[DFT (PBEsol)] PbSnSeTe (C2/m, no. 12): formation energy from the elements = -0.40 eV atom⁻¹
[SevenNet-l3i5 (machine-learned potential)] TaTiZn₄ (Pmmm, no. 47): mean atomic volume = 15.5 Å³ per atom
[HSE06 hybrid DFT] NbRh₃Cd₂ (P4/mmm, no. 123): formation energy from the elements = -0.45 eV atom⁻¹
[r2SCAN+rVV10+SOC] InGa₆As₅Sb₂ (Imm2, no. 44): formation energy from the elements = -0.33 eV atom⁻¹
[RS-DDH] LuAgSe₂ (P2/m, no. 10): theoretical smallest valence-to-conduction band gap at the same k-point = 2.316 eV
[HSE06 hybrid DFT] KSrCO₃F (P6̄m2, no. 187): theoretical bandgap energy = 6.06 eV [expt.: optical gap 6.36 eV (single crystal, UV transmission cut-off wavelength)]
[optB86b-vdW] FeCo2PdN (P4/mmm): formation energy from the elements = -0.12 eV atom⁻¹
[r2SCAN meta-GGA] ordered GaAs₀.₈P₀.₂ (Imm2, no. 44): me* = 0.07 m0
[LAK] Ba₂CrNbS₄O₂ (I4/mmm, no. 139) (remark: not the ground state; doubtful: it includes the strain energy of another functional's geometry): formation energy referenced to the Fm3̄m phases of Ba₂CrNbO₆ and Ba₂CrNbS₆ = 38.30 meV/atom
[rVV10] Bi3SbS3Te3 (Pm) (remark: without LO-TO splitting): ω_max(Γ) = 216 cm^-1
[DFT (PBEsol)] MnZn₂CoSe₄ (P4̄2m, no. 111), -0.75% [001] uniaxial strain (remark: doubtful): mean atomic volume = 21.1 Å³ per atom
[DFT (PBEsol)] LaAuCuGa (R3m, no. 160): formation energy from the elements = -0.48 eV atom⁻¹
[r2SCAN meta-GGA] Y₂NS (P6₃/mmc, no. 194): crystal density = 5.205 g cm⁻³, nearest-neighbor distance averaged over all atoms = 2.542 angstrom, lattice parameter a = 3.608 angstrom, lattice constant c = 12.67 angstrom, avg. NN distance at the Y site (3 neighbors) = 2.456 angstrom
[B3LYP] ZnTlAlSe₃Te (P1, no. 1), -1.5% (001) biaxial strain, out-of-plane dimension fixed: theoretical smallest valence-to-conduction band gap at the same k-point = 1.567 eV, energy difference ΔE with respect to the unstrained lattice = 3.176 meV/atom, direction-averaged in-plane stress σip (positive for tension) = -1.184 GPa
[rVV10] NiNbTe (P3m1): crystal density = 8.027 g cm⁻³, nearest-neighbor distance averaged over all atoms = 2.549 angstrom, lattice parameter a = 4.087 angstrom, lattice constant c = 3.993 angstrom, avg. NN distance at the Nb site (3 neighbors) = 2.468 angstrom
[r2SCAN+D4] Na₂CdI₄ (Cmmm, no. 65): hole eff. mass (directional harmonic avg.) = 1.074 m0
[DFT-LDA] VZr₂CN₂ (Imm2, no. 44): theoretical bandgap energy = 0.00 eV
[MS-PBEl] Cr₄Ru (I4/m, no. 87), -2% (001) biaxial strain: DOS within ~0.2 eV of EF = 1.011 states/eV per atom, energy difference ΔE with respect to the unstrained lattice = 16.26 meV/atom, direction-averaged in-plane stress σip (positive for tension) = -11.60 GPa
[optB88-vdW] Zr2RuZn2 (I4/mmm): DOS within ~0.2 eV of EF = 0.818 states/eV per atom
[r2SCAN meta-GGA] TlKHgTe (F4̄3m, no. 216): formation energy from the elements = -0.58 eV atom⁻¹
[DFT-LDA] ordered WS₁.₅Se₀.₅ (Imm2, no. 44) (remark: doubtful: it includes the strain energy of another functional's geometry): formation energy from the elements = -0.68 eV atom⁻¹
[HSE06 hybrid DFT] BaGeAs₂O₈ (C2/m, no. 12): theoretical bandgap energy = 5.13 eV
[vdW-DF3-opt2] GePTe₃ (R3̄, no. 148), -1.5% (0001) biaxial strain: mean atomic volume = 28.1 Å³ per atom
[MACE-MPA-0 (machine-learned potential)] Hf2InN (R3m): single-crystal elastic constant C44 = 80.04 GPa, Poisson's ratio from the Hill-averaged bulk and shear moduli = 0.287, longitudinal sound speed in the polycrystalline material = 4.637 km/s, vt (polycrystal) = 2.533 km/s, Debye temperature ΘD from the average sound velocity = 328.2 K